CsCl-type AgLi
functional: rSCAN
mean atomic volume: 16 Å³/atom
expt.: volume = 15.90 Å³/atom (diffraction)

FeCoPd2 [Fm-3m]
functional: MACE-MPA-0 (machine-learned potential)
mean atomic volume: 14 Å³/atom

Cd₂STe [#8], +2% (010) biaxial strain
functional: DFT (PBEsol)
mean atomic volume: 30 Å³/atom

O₆SnSr₂Zr [#123], pressurized to 9 GPa
functional: DFT (PBE)
mean atomic volume: 13 Å³/atom

Ni3Sn2Sb2 [C2/m]
functional: DFT (PBE)
mean atomic volume: 19 Å³/atom

Mg₂SSe [#166], -2.4% (11-20) biaxial strain
functional: PET-OMat-S (machine-learned potential)
mean atomic volume: 19 Å³/atom

CSi₇Sn₂ [#1], -1.2% (001) biaxial strain
functional: SevenNet-l3i5 (machine-learned potential)
remark: doubtful: it relaxed to a cell whose proportions differ from the given one's by over 8%
mean atomic volume: 20 Å³/atom

F₃LiV [#148], -1% (0001) biaxial strain
functional: DFT (PBEsol)
mean atomic volume: 10 Å³/atom

CaSnO3 [R-3], at 6 GPa
functional: rigid-ion Morse (force field)
mean atomic volume: 13 Å³/atom
expt.: CaSnO3 (R-3) at ambient pressure: volume = 13.29 Å³/atom (diffraction)

auricupride (AuCu₃)
functional: PET-OMAD-S (machine-learned potential)
mean atomic volume: 13 Å³/atom
expt.: volume = 13.08 Å³/atom (diffraction)

O₆Sb₂Sn [#146], R3 site ordering, fraction of unlike pairs = 35%
functional: SevenNet-0 (machine-learned potential)
mean atomic volume: 16 Å³/atom

Au₂In [#194]
functional: DFT (PBEsol)
mean atomic volume: 19 Å³/atom

Ti2SnO6 [C2], +2% biaxial strain in the (001) plane
functional: DFT (PBEsol)
mean atomic volume: 19 Å³/atom

C₅Si₄Ti [#160], pressurized to 4 GPa
functional: GFN1-xTB (tight binding)
mean atomic volume: 11 Å³/atom

H₄Na₂Pd [#139]
functional: PET-OMat-S (machine-learned potential)
mean atomic volume: 13 Å³/atom

MoSiW [#156]
functional: PET-OMat-S (machine-learned potential)
mean atomic volume: 15 Å³/atom

CoFe₂Mn [#47]
functional: MEAM (force field)
mean atomic volume: 12 Å³/atom

CuAu-type As₂GaIn, uniaxial strain ε = +3% along [110]
functional: DFT (PBE)
mean atomic volume: 27 Å³/atom

PbSi₉ [#160], pressurized to 2 GPa
functional: PET-MAD-S 1.6 (machine-learned potential)
mean atomic volume: 21 Å³/atom

Al₈TmV₄ [#139]
functional: DFT (PBE)
mean atomic volume: 17 Å³/atom

Cl₃Fe₂P₃Sb₂ [#25]
functional: SevenNet-l3i5 (machine-learned potential)
remark: doubtful: it relaxed to a cell whose proportions differ from the given one's by over 8%
mean atomic volume: 22 Å³/atom

Hg₂Se₂SnTe [#71]
functional: MACE-MPA-0 (machine-learned potential)
mean atomic volume: 27 Å³/atom

Nb₂O₅ [#55], -0.75% (001) biaxial strain
functional: r2SCAN meta-GGA
mean atomic volume: 17 Å³/atom
expt.: unstrained Nb2O5 (C2/c): volume = 11.91 Å³/atom (diffraction)

RuCoIrPdSi8 [Pmm2]
functional: DFT (PBEsol)
mean atomic volume: 14 Å³/atom

P₂V [#191]
functional: r2SCAN meta-GGA
mean atomic volume: 13 Å³/atom

Cd₄Hg₂SeTe₅ [#156], +2.4% (0001) biaxial strain
functional: DFT (PBEsol)
mean atomic volume: 34 Å³/atom

BaCa2Co6O12 [P-6]
functional: PBE+U
mean atomic volume: 11 Å³/atom

SSeSnZn [#123]
functional: DFT (PBE)
mean atomic volume: 22 Å³/atom

O₆PbSnTiZr [#44], -1.2% (001) biaxial strain
functional: PET-OMAD-S (machine-learned potential)
mean atomic volume: 13 Å³/atom

Cr2AlC MAX phase [P63/mmc], at 3 GPa
functional: DFT-LDA
mean atomic volume: 10 Å³/atom

ferroelectric LiO₃Ta [#161], +2.25% (0001) biaxial strain
functional: PET-MAD-S 1.6+D3(BJ) (machine-learned potential)
mean atomic volume: 11 Å³/atom
expt.: unstrained LiO3Ta (R3c): volume = 10.57 Å³/atom (293 K, diffraction)

rutile (O₂Ti), pressurized to 5 GPa
functional: DFT (PBE)
mean atomic volume: 10 Å³/atom
expt.: O2Ti (P42/mnm) at ambient pressure: volume = 10.41 Å³/atom (diffraction)